GaSnIO<sub>6</sub> (P312, no. 149)
functional: DFT-PBEsol
Debye temperature derived from elastic moduli: 384.4 K

Ba<sub>3</sub>Sc<sub>2</sub>WO<sub>9</sub> (P-3m1, no. 164)
functional: DFT-PBEsol
Debye temperature derived from elastic moduli: 501.6 K

MoPt<sub>2</sub>Al (P4/mmm, no. 123)
functional: DFT-HSE06
Debye temperature derived from elastic moduli: 363.1 K

KLiPdCl<sub>6</sub> (P312, no. 149)
functional: DFT-PBEsol
Debye temperature derived from elastic moduli: 181.2 K

ruthenium monoboride (RuB) (Immm, no. 71)
functional: PET-OMAD-S (machine-learned potential)
Debye temperature derived from elastic moduli: 561.6 K

Ti<sub>3</sub>WAl<sub>4</sub> (C2, no. 5)
functional: DFT-PBEsol
Debye temperature derived from elastic moduli: 382.6 K

Sr3Zn2O5 (Immm)
functional: DFT-PBEsol
Debye temperature derived from elastic moduli: 421.6 K

LaCuGa<sub>2</sub> (R-3m, no. 166)
functional: DFT-PBEsol
Debye temperature derived from elastic moduli: 309.3 K

Sc3In3AlN7 (R3m)
functional: DFT-PBEsol
Debye temperature derived from elastic moduli: 640.5 K

InAl<sub>4</sub>N<sub>5</sub> (I-4, no. 82)
functional: DFT-PBEsol
Debye temperature derived from elastic moduli: 722.5 K

TaAl (P-6m2, no. 187)
functional: DFT (LDA)
Debye temperature derived from elastic moduli: 386.2 K

ScAgSSe (R3m)
functional: DFT-PBEsol
Debye temperature derived from elastic moduli: 242.6 K

ScZn<sub>3</sub>GaO<sub>6</sub> (R3m, no. 160)
functional: DFT-PBEsol
Debye temperature derived from elastic moduli: 475.1 K

VRuNi2 (P4/mmm)
functional: HISS
Debye temperature derived from elastic moduli: 525.2 K

Mo<sub>2</sub>Sn<sub>3</sub>Sb (Fmm2, no. 42)
functional: DFT-PBEsol
Debye temperature derived from elastic moduli: 361.4 K

BaSrAlTaO<sub>6</sub> (F-43m, no. 216)
functional: PET-OMat-S (machine-learned potential)
Debye temperature derived from elastic moduli: 531.8 K

dicalcium cuprate (Ca<sub>2</sub>CuO<sub>3</sub>) (Immm, no. 71)
functional: DFT-PBEsol
Debye temperature derived from elastic moduli: 571.1 K
measured: Debye temperature = 513 K (polycrystal, calorimetric, heat capacity fit)

HgSnCl6 (R-3)
functional: DFT-PBEsol
Debye temperature derived from elastic moduli: 153.4 K

Sr<sub>2</sub>K<sub>2</sub>AsPO<sub>8</sub> (Amm2, no. 38)
functional: DFT-PBEsol
Debye temperature derived from elastic moduli: 406.1 K

MgHg<sub>2</sub>ZnTe<sub>4</sub> (P-4m2, no. 115)
functional: DFT-PBEsol
Debye temperature derived from elastic moduli: 160.1 K

Ba<sub>4</sub>N<sub>2</sub>HI (R-3m, no. 166)
functional: DFT-PBEsol
Debye temperature derived from elastic moduli: 207.8 K

RbSnH (Ama2, no. 40)
functional: DFT-PBEsol
Debye temperature derived from elastic moduli: 153.1 K

Ba<sub>3</sub>Lu<sub>4</sub>O<sub>9</sub> (R-3, no. 148)
functional: DFT-PBEsol
Debye temperature derived from elastic moduli: 348.1 K

CdInAlTe<sub>4</sub> (I-4, no. 82)
functional: DFT-PBEsol
Debye temperature derived from elastic moduli: 168.6 K